First-principles data

| Crystal | Space group | System | Method | Remark | Result | measured |
|---|---|---|---|---|---|---|
| Mg8Ni3Mn2O13 | P1 | temperature: 300 | Boltzmann equation in the hybrid HSE06 | without scattering by spins | directionally averaged HSE06 κ$_{L}$ at 300 K 11.7 W/(m·K); κ$_{L}$ along the lowest-κ direction at 300 K (HSE06, BTE) 11.01 W/(m·K); highest-to-lowest directional ratio of lattice thermal conductivity κ$_{l}$ at 300 K obtained by solving the BTE with HSE06 1.10 | - |
| CuSc3O5 | C2/c | element: Cu | harmonic phonons in HSE06 (as a correction to r²SCAN's) | - | one-dimensional root-mean-square displacement of copper at 0 K (HSE06) 0.0479 Å; one-dimensional root-mean-square displacement of copper at 298 K (HSE06) 0.099 Å | - |
| MoNb$_{2}$SiTe$_{6}$ | Pnma, #62 | - | HSE06 hybrid DFT | - | calculated band gap E$_{g}$ 0.90 eV | - |
| Zr$_{3}$B$_{4}$Se | R$\bar{3}$m, #166 | - | r2SCAN meta-GGA | - | average volume per atom 12.5 Å3/atom | - |
| W$_{2}$Hf$_{2}$BaK$_{3}$O$_{12}$ | P$\bar{4}$m2, #115 | - | r²SCAN+rVV10, from the Fermi surface | - | average plasma frequency 2.70 eV | - |
| GdLuO3 | R-3 | temperature: 300 | r2SCAN meta-GGA | - | relative weight of four-phonon processes in the scattering of heat-conducting phonons at 300 K (r2SCAN Boltzmann transport) 3.3 %; r2SCAN BTE mean free path Λ$_{50}$ at 50% thermal conductivity accumulation at 300 K 114.1 nm | - |
| Au$_{2}$Ag$_{3}$K | P6/mmm, #191 | - | r2SCAN meta-GGA | - | total magnetic moment per atom 0.00 Bohr magnetons per atom | - |
| rocksalt BiLu | - | start: PBEsol | G₀W₀@PBEsol | - | electron lifetime at 2 eV (G0W0 on PBEsol) 17.0 fs; electron inelastic mean free path at 2 eV (G0W0 on top of PBEsol) 9.6 nm; G0W0/PBEsol hot-hole lifetime at 2 eV 8.8 fs; hole inelastic mean free path at 2 eV (G0W0 on top of PBEsol) 3.9 nm; electron inelastic mean free path at 5 eV (G0W0 on top of PBEsol) 1.9 nm | - |
| Be$_{2}$CoTi | I4/mmm, #139 | - | r2SCAN meta-GGA | - | density 5.00 g cm⁻³; cohesive energy 4.46 eV/atom; density of states at the Fermi energy 0.419 per eV per atom | - |
| MgCN$_{2}$ | R$\bar{3}$m, #166 | - | HSE06 hybrid DFT | - | calculated smallest direct band-gap energy E$_{g}$,dir 5.90 eV | - |
| TiLiB$_{4}$ | P6/mmm, #191 | - | r2SCAN meta-GGA | - | average volume per atom 8.9 Å3/atom | - |
| Bi$_{4}$Y$_{2}$O$_{8}$Te | P4/mmm, #123 | temperature: 900, bands: hse06, carriers: electrons, doping: 19 | r²SCAN's bands fitted to HSE06's (with spin-orbit coupling) | - | band-gap energy of the bands employed, from HSE06 with spin-orbit coupling (SOC) 0.50 eV | - |
| AuY$_{2}$C$_{2}$ | I4/mmm, #139 | spin-orbit: if heavy | Eliashberg theory (on r²SCAN's linear response, with PBEsol's spin-orbit correction) | - | superconducting critical temperature T$_{c}$ from the isotropic Eliashberg equations 0.4 K; r2SCAN superconducting critical temperature from the anisotropic Eliashberg equations with any spin–orbit coupling (SOC) correction applied 0.5 K; electron-phonon mass enhancement parameter λ 0.39; logarithmic average phonon frequency ω$_{log}$ in r2SCAN, including any spin-orbit correction 29.7 meV; electronic heat capacity coefficient calculated with r2SCAN, after any correction for spin-orbit interaction 6.79 mJ/(mol K²); intrinsic London penetration depth from r²SCAN, with any correction for spin-orbit coupling 55 nm | - |
| sillenite-type TiBi$_{12}$O$_{20}$ | - | - | r2SCAN meta-GGA | - | average volume per atom 16.2 Å3/atom | volume = 16.09 Å³/atom (293 K, diffraction) |
| OsUTe | F$\bar{4}$3m, #216 | - | r²SCAN+rVV10 | - | bulk modulus 139 GPa | - |
| InAl4N5 | P21 | (001) surface | r²SCAN+rVV10 | - | surface formation energy 2.38 J m-2 | - |